Simulation summary

crystal & space group & case & functional & remark & result & measured \\
\hline
SrRu2IrGa4 & R-3m & neutral Ir vacancy, 32-atom cell & HISS & - & density of states within about 0.4 eV of the Fermi level 0.393 states/eV per atom & - \\
FeIr3Zn2 & Cmmm & - & PET-OMat-S (machine-learned potential) & - & lowest optical phonon at the zone centre (negative if imaginary) 39.55 cm⁻¹ & - \\
Pt2B & Pnnm & - & PBEsol & without LO-TO splitting & highest zone-center phonon 604 cm⁻¹ & - \\
Rh$_3$Ga$_2$Al$_2$ & R$\bar{3}$m & (0001) face, film thickness 20.2 Å & GAM & doubtful: it includes the strain energy of another functional's geometry & surface energy 0.91 J/m² & - \\
SrSc2In3 & P4/mmm & (101) surface, 3.5 Å film & HSE06 & - & work function 3.47 eV & - \\
TiSe2 & R-3m & - & HSE06+D3(BJ) & - & density of states within about 0.2 eV of the Fermi level 0.101 states/eV per atom & - \\
Nb$_{12}$MoAl$_3$ & Pmmm & neutral Al vacancy defect (site 1 of 2), 32-atom supercell, referenced to the pure elements & PET-OMAD-S (machine-learned potential) & - & formation energy 3.35 eV & - \\
Rh$_3$Bi$_2$Se$_2$ & C2/m & Cl-on-Se substitution, 1 out of 8 & vdW-DF3-opt1 & - & density of states within about 0.4 eV of the Fermi level 0.480 states/eV per atom & - \\
HgAsP & R3m & - & HISS+SOC & doubtful & calculated band gap 0.39 eV & - \\
GeS & - & two-dimensional structure & PBEsol & - & electron affinity 3.36 eV & - \\
MgYAl$_4$ & Immm & (100) face, film thickness 11.2 Å & PBEsol & - & surface energy 1.20 J/m² & - \\
beta-InSe & P63/mmc & Na substituting for In, 1 in 16 & HSE06+D3(BJ) & - & calculated widest gap near the Fermi level 0.699 eV; calculated gap between filled and empty levels 0.699 eV & InSe (P63/mmc): band gap 1.34 eV (as the energy of the lowest free exciton, at 17 K, by optical absorption, on a single crystal) \\
layered perovskite Sr$_2$MoO$_4$ & - & - & LDA & - & density of states within about 0.4 eV of the Fermi level 0.367 states/eV per atom & - \\
ordered BaS$_{0.25}$Se$_{0.75}$ & R$\bar{3}$m & (11$\bar{2}$0) face, film thickness 11.5 Å & LDA & doubtful: it includes the strain energy of another functional's geometry & surface energy 0.80 J/m² & - \\
ordered Al$_{0.5}$Ga$_{0.5}$SbO$_4$ & Cm & - & DD-PBE0 & - & calculated band gap 4.56 eV & - \\
Mn2Fe3Ni3 & P4mm & - & HSE06 & - & magnetic moment 2.41 μB per atom & - \\
NiRhF6 & R-3 & (10-10) surface, 5.7 Å film & r2SCAN & - & magnetic moment 0.38 μB per atom & - \\
Hg2Zn2SeTe3 & P3m1 & (11-20) surface, 8.7 Å film & PBEsol & - & ionization energy 5.30 eV & - \\
LaScO$_3$ & P$\bar{6}$m2 & (11$\bar{2}$0) face, film thickness 14.8 Å & HSE06 & - & ionization energy 5.71 eV & - \\
BaTa$_2$O$_6$ & P$\bar{3}$1m & (11$\bar{2}$0) face, film thickness 10.7 Å & r2SCAN & - & surface energy 0.92 J/m² & - \\
nevskite (BiSe) & - & Ta-on-Bi substitution (site 1 of 3), 1 out of 18 & SCAN+rVV10 & doubtful: the moment doesn't fit the electron count, so bands are partly filled on this k-mesh & net spin moment of the cell 1.805 μB; largest spin moment on one atom 0.922 μB & - \\
Cu3Sn & I4/mmm & (100) surface, 5.7 Å film & r²SCAN+SOC & - & work function 4.53 eV & - \\
TiCoAl & P6$_3$/mmc & Ga-on-Al substitution (site 1 of 2), 1 out of 12 & r²SCAN+rVV10 & - & substitution energy 0.08 eV & - \\
PdAu$_3$Cu$_2$In$_3$ & P$\bar{6}$2m & (10$\bar{1}$0) face, film thickness 19.8 Å & HSE06 & doubtful: it includes the strain energy of another functional's geometry & surface energy 1.00 J/m² & - \\
Mg$_3$Y$_3$PdCuAl & P3 & neutral Mg interstitial, 27-atom supercell & r²SCAN+D3(BJ)-ATM & - & density of states within about 0.4 eV of the Fermi level 0.615 states/eV per atom & - \\
ordered Ca$_2$CdAs$_{0.5}$P$_{0.5}$Sb & Cm & - & PET-OMAD-S (machine-learned potential) & - & bulk modulus 43 GPa & - \\
Ba$_5$In$_4$S$_7$Te$_4$ & Imm2 & Sr-on-Ba substitution (site 1 of 3), Sr doping level: 20% & HSE06 & - & calculated widest gap near the Fermi level 2.114 eV; calculated gap between filled and empty levels 2.114 eV & undoped Ba5In4S7Te4 (Imm2): band gap 2.13 eV (optical absorption edge) \\
Au3Ag2In & P-6m2 & (11-20) surface, 4.4 Å film & HSE12s & - & calculated band gap 0.00 eV & - \\
HfO$_2$ & P4$_2$/nmc & Re-on-Hf substitution, 1 out of 16 & HSE06 & - & calculated widest gap near the Fermi level 1.917 eV; calculated gap between filled and empty levels 1.917 eV; net spin moment of the cell 1 μB; largest spin moment on one atom 0.607 μB & undoped HfO2 (amorphous): band gap 5.7 eV (electron energy loss spectroscopy) \\
Ir2InGa & P4/mmm & Pb substituting for Ga, 1 in 8 & r²SCAN+SOC & - & density of states within about 0.4 eV of the Fermi level 0.309 states/eV per atom & - \\
BaCaNi4Ge2 & P-6m2 & (11-20) surface, 4.1 Å film & r2SCAN & doubtful & density of states within about 0.2 eV of the Fermi level 0.431 states/eV per atom & - \\
RuSn$_2$ & I4/mcm & Pb-on-Ru substitution, 1 out of 8 & r2SCAN & - & density of states within about 0.4 eV of the Fermi level 0.448 states/eV per atom & - \\